Calculated properties

Within MACE-MPA-0 (machine-learned potential), Ni3AgCu2 (space group No. 156) is found to have a bulk modulus K of 149 GPa. Within r²SCAN+D3(BJ), SnH4 (stannane) (space group No. 217) is found to have a ΔH_f of 0.25 eV/atom. Hf6VSb2 (space group No. 189) was studied in MACE-MPA-0 (machine-learned potential), where its G_VRH equals 45.04 GPa, its aggregate Young's modulus Y (VRH) equals 118.0 GPa, its c11 equals 153.9 GPa, its c12 equals 78.85 GPa, its c13 equals 84.02 GPa and its c33 equals 129.9 GPa. CoNi2 (space group No. 63) was studied in PBEsol (remark: without LO-TO splitting), where its highest Γ-point phonon frequency equals 287 cm⁻¹. Within r2SCAN, Be2Mg3Se2Te3 (space group No. 160) (biaxially strained by +1% in the (0001) plane) is found to have a volume per atom of 26.8 Å³/atom. Nb2Re2STe7 (space group No. 156) was studied in HSE06 (remark: doubtful), where its net magnetization equals 0.29 μB per atom. Within r²SCAN+rVV10, Ga5B3N7As (space group No. 156) is found to have a near-Fermi-level density of states (DOS, window half-width ≈ 0.4 eV) of 0.073 states/eV per atom. In4BiSe3 (space group No. 139) was studied in HSE06, where its near-Fermi-level density of states (DOS, window half-width ≈ 0.2 eV) equals 0.318 states/eV per atom. Within SG4, ordered Cs1.5K1.5P (space group No. 166) is found to have a volume per atom of 48.4 Å³/atom. CuAlSe2 (space group Pmn21) was studied in PBEsol, where its near-Fermi-level density of states (DOS, window half-width ≈ 0.4 eV) equals 0.042 states/eV per atom and its energy relative to the I-42d ordering equals 74.62 meV per atom. Within r2SCAN, Nb3Mn (space group No. 129) (remark: not the ground state) is found to have a volume per atom of 17.2 Å³/atom. Ti2N2Se (space group No. 164) (same cell size and shape as Ti2N2S) was studied in PBEsol, where its near-Fermi-level density of states (DOS, window half-width ≈ 0.2 eV) equals 0.135 states/eV per atom, its G_VRH equals 88.72 GPa, its aggregate Young's modulus Y (VRH) equals 234.0 GPa, its c11 equals 320.2 GPa, its c12 equals 197.2 GPa and its c13 equals 142.4 GPa. Within PET-OMat-S (machine-learned potential), Mn3Co4Al (space group No. 63) is found to have a bulk modulus K of 200 GPa. Within r2SCAN, LiRuBi2O6 (space group No. 146) (remark: not the ground state) is found to have a conduction-band effective mass of 1.64 m_0. SrRh2SiGe (space group No. 107) was studied in PBEsol, where its bulk modulus K equals 102 GPa. Within r2SCAN, Hf2Pt2GaBi (space group No. 25) is found to have a density of 13.59 g/cc and a mean NN distance of 2.716 Å. V6SnPb (space group No. 200) (same cell size and shape as V6AlSn) was studied in SevenNet-0 (machine-learned potential), where its bulk modulus K equals 190 GPa. V4ZnC2As (space group P-6m2) (-0.75% uniaxial strain along [11-20]) was studied in PBEsol, where its near-Fermi-level density of states (DOS, window half-width ≈ 0.2 eV) equals 0.526 states/eV per atom, its strain energy equals 0.584 meV per atom and its tension-positive uniaxial stress equals -2.197 GPa. Cu2SnSb (space group No. 187) (same cell size and shape as Ni2SnSb) was studied in TPSS (remark: doubtful), where its ⟨v_F⟩ equals 9.295 10⁵ m/s. Cu2SnSeTe2 (space group Cmc21) was studied in SevenNet-0 (machine-learned potential) (remark: without LO-TO splitting), where its highest Γ-point phonon frequency equals 172 cm⁻¹. Within r²SCAN+D4, C4H6N2S3 (space group No. 14) (remark: doubtful) is found to have a m_h* (harmonic average over directions) of 4.616 m_0. Within SevenNet-0 (machine-learned potential), NaNiO2 (sodium nickel oxide) (space group No. 13) is found to have a volume per atom of 10.3 Å³/atom. When NaNiO2 (C2/m) is measured, the volume is 9.98 Å³/atom (diffraction). Lu2CN2O2 (space group P63/mmc) was studied in DD-r²SCANH, where its calculated minimum direct energy gap equals 5.984 eV. TiVO4 (space group No. 26) (+1.5% (001) biaxial strain, out-of-plane dimension fixed) was studied in HSE03, where its maximum local spin moment equals 1.049 Bohr magnetons.